{"formula": "InAlO3", "sg": "R3m", "case": "on the lattice of GaAlO3", "xc": "PBEsol", "hole effective mass m_h* harmonically averaged over directions [m_0]": 4.298}
{"formula": "Pb4AlV3O13", "sg": "R3m", "xc": "PBE+U", "unit-cell parameter a [Å]": 7.249, "lattice parameter c [Å]": 17.57}
{"formula": "ordered GaSe0.5S0.5", "case": "two-dimensional crystal, -1% biaxial strain in its plane", "xc": "LDA", "electron band mass [m_0]": 0.46}
{"formula": "KBBF (KBe2BO3F2)", "case": "-0.75% biaxial strain in the (0001) plane", "xc": "PBE", "remark": "without LO-TO splitting", "highest-frequency Γ mode without LO–TO splitting [1/cm]": 1292}
{"formula": "monoclinic Rb6TlAlO6", "sg": "Cm, no. 8", "xc": "SevenNet-l3i5 (machine-learned potential)", "remark": "without LO-TO splitting", "highest-frequency Γ mode without LO–TO splitting [1/cm]": 648}
{"formula": "rhombohedral Li2HCl", "sg": "R-3m, no. 166", "xc": "PBE", "computed energy gap [eV]": 4.07}
{"formula": "Mn3Ir", "sg": "P63/mmc", "xc": "PBE", "unit-cell parameter a [Å]": 5.167, "lattice parameter c [Å]": 4.041, "density [g/cm3]": 12.69, "average nearest-neighbor distance [Å]": 2.460, "shortest Mn nearest-neighbour distance [Å]": 2.424, "longest Mn–neighbour distance in the first coordination sphere [Å]": 2.742, "lab value": "Mn3Ir (L12 (AuCu3 type), Pm-3m): density = 11.07 g/cm³"}
{"formula": "tetragonal Mg2ZnO3", "sg": "I4/mmm, no. 139", "xc": "GW (G0W0@PBE)", "computed energy gap [eV]": 4.35}
{"formula": "chalcopyrite ZnGeAs2", "sg": "I-42d", "xc": "r2SCAN", "average volume per atom [Å3/atom]": 22.5, "lab value": "volume = 22.40 Å³/atom (diffraction)"}
{"formula": "tetragonal Sr2NbRuO6", "sg": "P4/mcc, no. 124", "xc": "PBEsol", "density [g/cm3]": 6.230, "average nearest-neighbor distance [Å]": 2.104, "unit-cell parameter a [Å]": 5.581, "lattice parameter c [Å]": 7.960}
{"formula": "orthorhombic Ta3VW2N6", "sg": "Pmm2, no. 25", "case": "+3% biaxial strain in the (001) plane", "xc": "PET-OMAD-S (machine-learned potential)", "average volume per atom [Å3/atom]": 10.6}
{"formula": "3R-AgInO2", "xc": "PET-OMAD-S (machine-learned potential)", "average volume per atom [Å3/atom]": 14.7, "lab value": "volume = 14.63 Å³/atom (diffraction)"}
{"formula": "rhombohedral Ti2CN", "sg": "R-3m, no. 166", "case": "+1.2% uniaxial strain along [1-100]", "xc": "PBE", "unit-cell parameter a [Å]": 3.058, "lattice parameter c [Å]": 14.85, "density [g/cm3]": 5.081, "average nearest-neighbor distance [Å]": 2.143, "shortest Ti nearest-neighbour distance [Å]": 2.141, "longest Ti–neighbour distance in the first coordination sphere [Å]": 2.170}
{"formula": "hexagonal TaN", "sg": "P6_3/mmc, no. 194", "xc": "MACE-MPA-0 (machine-learned potential)", "average volume per atom [Å3/atom]": 10.8, "lab value": "volume = 9.89 Å³/atom (diffraction)"}
{"formula": "tetragonal CoNiSi4", "sg": "P4/mmm, no. 123", "case": "-1% biaxial strain in the (001) plane", "xc": "PET-MAD-S 1.6 (machine-learned potential)", "min. optical phonon freq. at Γ (imag. as negative) [1/cm]": 202.5}
{"formula": "rhombohedral ZnPtP2", "sg": "R3m, no. 160", "xc": "PET-OMat-S (machine-learned potential)", "Voigt–Reuss–Hill shear modulus [GPa]": 9.54, "modulus of elasticity (Hill average) [GPa]": 27.64, "stiffness matrix element C11 [GPa]": 120.9, "stiffness matrix element C12 [GPa]": 101.1, "stiffness matrix element C13 [GPa]": 64.06, "stiffness matrix element C33 [GPa]": 108.7}
{"formula": "rhombohedral La3YO6", "sg": "R-3, no. 148", "case": "-2% biaxial strain in the (0001) plane", "xc": "PBE", "remark": "doubtful", "hole effective mass m_h* harmonically averaged over directions [m_0]": 4.610}
{"formula": "ZnIn2Te4", "sg": "I-4", "case": "-0.8% biaxial strain in the (001) plane", "xc": "HSE06@PBE", "computed energy gap [eV]": 1.43, "lab value": "unstrained ZnIn2Te4 (I-4): band gap = 1.4 eV (indirect, photoconductivity)"}
{"formula": "zinc-blende BeSe", "sg": "F-43m, no. 216", "xc": "PBE+D3(BJ)", "total (electronic + ionic) dielectric constant": 7.6}
{"formula": "monoclinic ordered In0.5Ga1.5O3", "sg": "Cm, no. 8", "case": "-3% uniaxial strain along [100], other dimensions held", "xc": "PBE", "electron band mass [m_0]": 0.21}
{"formula": "monoclinic HfMoV2O8", "sg": "P2, no. 3", "xc": "PBE", "mean density of states in a window of roughly ±0.4 eV centred on E_F [states/eV per atom]": 0.572, "spin polarization ratio near the Fermi energy [%]": 88.92, "highest spin magnetic moment among all atomic sites [Bohr magnetons]": 1.247}
{"formula": "rhombohedral Tl6TeO6", "sg": "R-3, no. 148", "case": "+2.25% uniaxial strain along [1-100], other dimensions held", "xc": "PBE", "strain energy [meV/atom]": 0.462, "tension-positive uniaxial stress [GPa]": 0.500}
{"formula": "SrNbO3", "sg": "P4/mbm", "case": "+1.6% uniaxial strain along [001], other dimensions held", "xc": "PBEsol", "computed energy gap [eV]": 0.00}
{"formula": "hexagonal BN", "sg": "P6_3/mmc, no. 194", "xc": "rVV10", "average volume per atom [Å3/atom]": 9.2, "lab value": "volume = 9.04 Å³/atom (diffraction)"}
{"formula": "tetragonal HgAu2N", "sg": "P4/mmm, no. 123", "xc": "PBEsol", "average volume per atom [Å3/atom]": 22.0}
{"formula": "orthorhombic RuPbS4", "sg": "Cmmm, no. 65", "xc": "SCAN", "mean density of states in a window of roughly ±0.2 eV centred on E_F [states/eV per atom]": 0.839}
{"formula": "rhombohedral ordered MnHgS1.5Se0.5", "sg": "R3m, no. 160", "xc": "PBE", "remark": "not the ground state", "ΔH_f [eV atom⁻¹]": -0.32}
{"formula": "VReTe4", "case": "sheet", "xc": "PBEsol", "electron band mass [m_0]": 0.55}
{"formula": "hexagonal MnGa2SiO6", "sg": "P-6m2, no. 187", "case": "at 6 GPa", "xc": "PBEsol", "average volume per atom [Å3/atom]": 10.0}
{"formula": "orthorhombic WRe2", "sg": "Fmmm, no. 69", "xc": "LDA (VWN)", "mean density of states in a window of roughly ±0.2 eV centred on E_F [states/eV per atom]": 0.915, "Fermi velocity averaged over the Fermi surface [10⁵ m/s]": 6.743}
{"formula": "zinc-blende AlP", "case": "-1.2% biaxial strain in the (110) plane", "xc": "PBE", "density [g/cm3]": 2.337, "average nearest-neighbor distance [Å]": 2.368, "shortest Al nearest-neighbour distance [Å]": 2.368, "longest Al–neighbour distance in the first coordination sphere [Å]": 2.380, "out-of-plane strain normal to (110) [%]": 0.776, "lab value": "unstrained AlP (zincblende, F-43m): density = 2.424 g/cm³ (calculated from unit cell)"}
{"formula": "tetragonal Ta2Nb2CN3", "sg": "P4/mmm, no. 123", "xc": "PBE", "computed energy gap [eV]": 0.00}